Formula  Space group  Case  experiment  Theory  Remark  Result
Sc4C2SSe  P-6m2  (11-20) surface, 6.9 Å slab  -  GGA-PBEsol  -  conduction band minimum below the vacuum level 3.28 eV
Sr2Ag4Zn3In  P-4m2  neutral Zn vacancy (4-fold site), 30-atom cell  -  GGA-PBEsol  doubtful: it relaxed to a cell whose proportions differ from the given one's by over 8%  mean density of states in a window of roughly ±0.4 eV centred on E_F 0.467 states/eV per atom
Pb4SnSe4Te  Cm  neutral point defect V_{Pb} (site 4 of 4), 30-atom supercell, referenced to the pure elements  -  PET-OMat-S (machine-learned potential)  -  defect formation energy 1.36 eV
barium sulphate  Pnma  neutral point defect V_{S}, 48-atom host supercell  -  r²SCAN  -  calculated widest band gap in the vicinity of the Fermi level 3.101 eV; calculated ε(lowest unoccupied) − ε(highest occupied) 2.337 eV
CdBiSb  P3m1  (11-20) surface, 10.6 Å film  -  GGA-PBEsol  -  work function Φ 4.34 eV
Pd3Ge  Pnma  (0 1 0) surface, 3.9 Å slab  -  GGA-PBEsol  -  surface energy 1.80 J m-2
BaCuBiSe3  P2_1/m  (0 1 0) surface, 10.4 Å slab  -  GGA-PBEsol  -  surface energy 0.53 J m-2
Ga5N2P2Sb  R3m  (11-20) surface, 5.5 Å slab  -  HSE  -  calculated smallest valence-to-conduction band gap at the same k-point 0.719 eV
SnGe  P-4m2  point defect Si_{Sn} (site 1 of 2), substituted fraction x = 1/16  -  LAK  -  mean density of states in a window of roughly ±0.4 eV centred on E_F 0.066 states/eV per atom
Ba3ScTi2O9  P-3m1  neutral point defect N_{i}, 30-atom host supercell  -  LDA  -  mean density of states in a window of roughly ±0.4 eV centred on E_F 0.032 states/eV per atom; total spin magnetic moment of the cell 1 μB; largest on-site spin moment 0.393 μB
Co3Ni2ZnSi9  C2  middle dopant–dopant configuration  -  HSE  doubtful: it includes the strain energy of another functional's geometry  E(pair) − E(isolated defects) 0.140 eV
SrZnCl4  I41/a  (001) surface, 14.3 Å film  -  optB86b-vdW  -  calculated band gap 4.32 eV
Pb2CdHgSn4Se8  P2/m  -  -  WC  doubtful: it includes the strain energy of another functional's geometry  E_mix (ref. PbCdSn2Se4 and PbHgSn2Se4, both Cccm) -1.454 meV atom⁻¹
Pt2Sn  I4/mmm  (100) surface, 5.9 Å film  -  GGA-PBEsol  -  work function Φ 4.96 eV
NbAu2  P6/mmm  point defect Re_{Au}, 5.56% Re doping  -  mBEEF  -  mean density of states in a window of roughly ±0.4 eV centred on E_F 0.407 states/eV per atom
Sr2HfTe4  Pbam  (0 1 0) surface, 13.1 Å slab  -  HSE  -  ionisation energy 4.88 eV
wolframite-type scandium orthotantalate  -  point defect Zn_{Sc}, substituted fraction x = 1/4  -  r2SCAN+rVV10  -  total spin magnetic moment of the cell 1 μB; largest on-site spin moment 0.131 μB
SrYZn2Ga2  P-3m1  (11-20) surface, 4.4 Å slab  -  GGA-PBEsol  doubtful  mean density of states in a window of roughly ±0.2 eV centred on E_F 0.718 states/eV per atom
Rb4Al2InGa3  Cm  -  -  r²SCAN  -  E_mix (ref. Rb4Al5In and Rb4InGa5, both Imm2) -20.41 meV atom⁻¹
MgZnNa4Si2Se8  Amm2  -  -  LDA  doubtful: it includes the strain energy of another functional's geometry  E_form -0.79 eV/atom
Bi4S3Se3  Pmc2_1  (0 1 0) surface, 11.5 Å slab  -  r²SCAN  -  surface energy 0.24 J m-2
TiAuTl  F-43m  -  -  r2SCAN+D3(BJ)-ATM  -  cell volume per atom 21.2 A^3/atom
Ti3Mn5In  Imm2  -  -  WC  doubtful: it includes the strain energy of another functional's geometry  E_mix (ref. Ti8In and Mn8In, both I4/mmm) -139.6 meV atom⁻¹
CaAuBi  Cmc2_1  point defect Si_{Bi}, substituted fraction x = 1/8  -  optPBE-vdW  -  mean density of states in a window of roughly ±0.4 eV centred on E_F 0.171 states/eV per atom
Mg2Zn4S3Se3  Cm  neutral point defect V_{Se} (next to 1 Mg and 3 Zn), 48-atom supercell, referenced to the pure elements  -  r2SCAN+D4  doubtful: it includes the strain energy of another functional's geometry  defect formation energy 4.12 eV
USb  Pm-3m  -  USb (Fm-3m): ordered moment 2.85 μB (for U)  MGGAC  -  mean density of states in a window of roughly ±0.2 eV centred on E_F 0.784 states/eV per atom; avg. Fermi velocity v_F 1.608 10⁵ m/s; spin polarisation near the Fermi level 77.33 %; largest on-site spin moment 2.856 μB
Zr2FeIn  P4/mmm  (1 1 0) surface, 6.7 Å slab  -  r²SCAN  doubtful  largest on-site spin moment 2.308 μB
Ga6AlCN6  C222_1  pair in the far arrangement  -  GGA-PBEsol  doubtful: the moment doesn't fit the electron count, so bands are partly filled on this k-mesh  total spin magnetic moment of the cell 1.234 μB; largest on-site spin moment 0.213 μB
TiFe6Sn6  P6/mmm  point defect In_{Sn} (site 1 of 3), substituted fraction x = 1/18  -  GGA-PBEsol  not the ground state  substitutional energy 0.31 eV
silver monochloride  P4_2/mnm  (1 0 0) surface, 14.1 Å slab  -  GGA-PBEsol  -  surface energy 0.01 J m-2
ZrTiPd2Cu2Al2  P-4m2  V substituting for Ti, 1 in 4  -  r²SCAN  -  mean density of states in a window of roughly ±0.4 eV centred on E_F 0.400 states/eV per atom
FeCo5Al4  -  slab model of the (110) surface, ≈8-Å-thick layer  -  r²SCAN  -  mean density of states in a window of roughly ±0.2 eV centred on E_F 0.389 states/eV per atom; spin polarisation near the Fermi level -1.51 %; largest on-site spin moment 3.102 μB